Within PBEsol on HSE06 bands + spin-orbit coupling, tetragonal rutile tin dioxide is found to have a 300 K electron mobility averaged over x, y and z of 346.9 cm² V⁻¹ s⁻¹, a μn (⊥ c, T = 300 K) of 298.4 cm² V⁻¹ s⁻¹, an electron mobility along the c axis at room temperature of 443.9 cm² V⁻¹ s⁻¹, an average electron mobility in the strained plane at room temperature of 298.4 cm² V⁻¹ s⁻¹ and an electron drift mobility at room temperature, perpendicular to the strain plane of 443.9 cm² V⁻¹ s⁻¹. In experiments on SnO2 (P42/mnm), the electron mobility is 250 cm²/(V s) (n-type), the electron mobility is 240 cm²/(V s) (rutile, highest reported, undoped) and the electron mobility is 260 cm²/(V s) (approximate). Within PBEsol on HSE06 bands + spin-orbit coupling, ordered Ga0.5Al0.5N (P3m1, #156) (+2% biaxial strain in the (11-20) plane) is found to have a 300 K electron mobility averaged over x, y and z of 1187 cm² V⁻¹ s⁻¹, an average electron mobility in the strained plane at room temperature of 1189 cm² V⁻¹ s⁻¹, an electron drift mobility at room temperature, perpendicular to the strain plane of 1185 cm² V⁻¹ s⁻¹, a directionally averaged hole mobility at room temperature of 87.45 cm² V⁻¹ s⁻¹, a 300 K average hole mobility in the plane of the applied strain of 28.85 cm² V⁻¹ s⁻¹ and a hole mobility perpendicular to the strained plane at room temperature of 204.6 cm² V⁻¹ s⁻¹. When Ga0.5Al0.5N (alloy, P63mc) is measured, the electron mobility is 33.6 cm²/(V s) (film, doped, 1.4e+18 carriers per cm³, 295 K, Hall mobility, van der Pauw Hall effect). When Ga0.5Al0.5N (alloy, wurtzite, P63mc) is measured, the hole mobility is 2.7 cm²/(V s) (film, 2.2e+17 carriers per cm³, p-type, Mg-doped, on AlN/sapphire template). stishovite (silica) (+1% uniaxial strain along [100]) was studied in PBEsol on HSE06 bands + spin-orbit coupling, where its 300 K electron mobility averaged over x, y and z equals 366.6 cm² V⁻¹ s⁻¹, its electron mobility along the stress direction at room temperature equals 342.5 cm² V⁻¹ s⁻¹ and its μn (⊥ stress, avg., 300 K) equals 378.6 cm² V⁻¹ s⁻¹. As measured, unstrained SiO2 (phase not stated) has an electron mobility of 20 cm²/(V s) (300 K). Within PBEsol on HSE06 bands + spin-orbit coupling, 2H-silicon carbide (P63mc, #186) (+3% biaxial strain in the (0001) plane) is found to have a 300 K electron mobility averaged over x, y and z of 605.9 cm² V⁻¹ s⁻¹ and an electron drift mobility at room temperature, perpendicular to the strain plane of 255.9 cm² V⁻¹ s⁻¹. In experiments on unstrained SiC (4-layer polytype, P63mc), the electron mobility is 900 cm²/(V s) (300 K, handbook's upper value for pure samples). Sc2InN3 (scandium indium nitride) (I4/mmm, #139) was studied in PBEsol on HSE06 bands + spin-orbit coupling, where its 300 K electron mobility averaged over x, y and z equals 312.6 cm² V⁻¹ s⁻¹, its μn (⊥ c, T = 300 K) equals 468.7 cm² V⁻¹ s⁻¹, its electron mobility along the c axis at room temperature equals 0.315 cm² V⁻¹ s⁻¹, its electron mobility along the stress direction at room temperature equals 0.315 cm² V⁻¹ s⁻¹, its μn (⊥ stress, avg., 300 K) equals 468.7 cm² V⁻¹ s⁻¹ and its μh along c at room temperature equals 2.332 cm² V⁻¹ s⁻¹. GaB2N2P (I-4m2, #119) was studied in PBEsol on HSE06 bands + spin-orbit coupling, where its 300 K electron mobility averaged over x, y and z equals 237.6 cm² V⁻¹ s⁻¹, its μn (⊥ c, T = 300 K) equals 343.1 cm² V⁻¹ s⁻¹, its electron mobility along the c axis at room temperature equals 26.60 cm² V⁻¹ s⁻¹, its average electron mobility in the strained plane at room temperature equals 343.1 cm² V⁻¹ s⁻¹, its electron drift mobility at room temperature, perpendicular to the strain plane equals 26.60 cm² V⁻¹ s⁻¹ and its directionally averaged hole mobility at room temperature equals 223.6 cm² V⁻¹ s⁻¹. Within PBEsol on HSE06 bands + spin-orbit coupling, cubic boron arsenide (+0.8% biaxial strain in the (111) plane) is found to have a 300 K electron mobility averaged over x, y and z of 1319 cm² V⁻¹ s⁻¹, an average electron mobility in the strained plane at room temperature of 1354 cm² V⁻¹ s⁻¹, an electron drift mobility at room temperature, perpendicular to the strain plane of 1248 cm² V⁻¹ s⁻¹, a directionally averaged hole mobility at room temperature of 3183 cm² V⁻¹ s⁻¹, a 300 K average hole mobility in the plane of the applied strain of 1789 cm² V⁻¹ s⁻¹ and a hole mobility perpendicular to the strained plane at room temperature of 5971 cm² V⁻¹ s⁻¹. tetragonal silicon disulfide was studied in PBEsol on HSE06 bands + spin-orbit coupling, where its 300 K electron mobility averaged over x, y and z equals 126.4 cm² V⁻¹ s⁻¹, its μn (⊥ c, T = 300 K) equals 114.5 cm² V⁻¹ s⁻¹, its electron mobility along the c axis at room temperature equals 150.2 cm² V⁻¹ s⁻¹, its average electron mobility in the strained plane at room temperature equals 114.5 cm² V⁻¹ s⁻¹, its electron drift mobility at room temperature, perpendicular to the strain plane equals 150.2 cm² V⁻¹ s⁻¹ and its directionally averaged hole mobility at room temperature equals 23.27 cm² V⁻¹ s⁻¹. ordered In0.5Al0.5N (R-3m, #166) was studied in PBEsol on HSE06 bands + spin-orbit coupling, where its 300 K electron mobility averaged over x, y and z equals 1100 cm² V⁻¹ s⁻¹, its μn (⊥ c, T = 300 K) equals 1039 cm² V⁻¹ s⁻¹, its electron mobility along the c axis at room temperature equals 1223 cm² V⁻¹ s⁻¹, its directionally averaged hole mobility at room temperature equals 75.67 cm² V⁻¹ s⁻¹, its basal-plane hole mobility at room temperature equals 53.40 cm² V⁻¹ s⁻¹ and its μh along c at room temperature equals 120.2 cm² V⁻¹ s⁻¹. Al2AsSb (P-4m2) was studied in PBEsol on HSE06 bands + spin-orbit coupling, where its 300 K electron mobility averaged over x, y and z equals 1449 cm² V⁻¹ s⁻¹, its μn (⊥ c, T = 300 K) equals 1467 cm² V⁻¹ s⁻¹, its electron mobility along the c axis at room temperature equals 1412 cm² V⁻¹ s⁻¹, its average electron mobility in the strained plane at room temperature equals 1467 cm² V⁻¹ s⁻¹ and its electron drift mobility at room temperature, perpendicular to the strain plane equals 1412 cm² V⁻¹ s⁻¹. Within PBEsol on HSE06 bands + spin-orbit coupling, aluminum nitride (at 1.5 GPa) is found to have a 300 K electron mobility averaged over x, y and z of 776.3 cm² V⁻¹ s⁻¹, a μn (⊥ c, T = 300 K) of 899.9 cm² V⁻¹ s⁻¹, an electron mobility along the c axis at room temperature of 529.1 cm² V⁻¹ s⁻¹, a directionally averaged hole mobility at room temperature of 68.00 cm² V⁻¹ s⁻¹, a basal-plane hole mobility at room temperature of 26.84 cm² V⁻¹ s⁻¹ and a μh along c at room temperature of 150.3 cm² V⁻¹ s⁻¹. When AlN (P63mc) at ambient pressure is measured, the electron mobility is 426 cm²/(V s). When AlN (wurtzite, P63mc) at ambient pressure is measured, the hole mobility is 14 cm²/(V s) (300 K, intrinsic). ordered Sc0.5In0.5N (P-4m2, #115) (+1% biaxial strain in the (001) plane) was studied in PBEsol on HSE06 bands + spin-orbit coupling, where its 300 K electron mobility averaged over x, y and z equals 627.2 cm² V⁻¹ s⁻¹, its average electron mobility in the strained plane at room temperature equals 685.9 cm² V⁻¹ s⁻¹, its electron drift mobility at room temperature, perpendicular to the strain plane equals 509.8 cm² V⁻¹ s⁻¹, its directionally averaged hole mobility at room temperature equals 41.53 cm² V⁻¹ s⁻¹, its 300 K average hole mobility in the plane of the applied strain equals 39.27 cm² V⁻¹ s⁻¹ and its hole mobility perpendicular to the strained plane at room temperature equals 46.06 cm² V⁻¹ s⁻¹. Within PBEsol on HSE06 bands + spin-orbit coupling, cubic boron phosphide is found to have a 300 K electron mobility averaged over x, y and z of 1393 cm² V⁻¹ s⁻¹ and a directionally averaged hole mobility at room temperature of 1014 cm² V⁻¹ s⁻¹. When it is measured, the electron mobility is 120 cm²/(V s) (300 K, drift mobility, purest material) and the hole mobility is 500 cm²/(V s) (adamantine, 300 K, Hall mobility). K2S (Fm-3m) (at 4 GPa) was studied in PBEsol on HSE06 bands + spin-orbit coupling, where its 300 K electron mobility averaged over x, y and z equals 74.19 cm² V⁻¹ s⁻¹. Within PBEsol on HSE06 bands + spin-orbit coupling, magnesium oxide (+2.25% shear strain between [001] and [110]) is found to have a 300 K electron mobility averaged over x, y and z of 294.9 cm² V⁻¹ s⁻¹. Experiment gives unstrained MgO (Fm-3m) an electron mobility of 10 cm²/(V s). Within PBEsol on HSE06 bands + spin-orbit coupling, gallium arsenide (-2.4% uniaxial strain along [110]) is found to have a 300 K electron mobility averaged over x, y and z of 8663 cm² V⁻¹ s⁻¹, an electron mobility along the stress direction at room temperature of 8630 cm² V⁻¹ s⁻¹, a μn (⊥ stress, avg., 300 K) of 8679 cm² V⁻¹ s⁻¹, a directionally averaged hole mobility at room temperature of 852.4 cm² V⁻¹ s⁻¹, a μh along the stress axis at room temperature of 1808 cm² V⁻¹ s⁻¹ and a 300 K mobility of holes averaged over directions perpendicular to the stress of 374.6 cm² V⁻¹ s⁻¹. As measured, unstrained GaAs (F-43m) has an electron mobility of 8000 cm²/(V s) (295 K, Hall mobility) and a hole mobility of 400 cm²/(V s) (low field).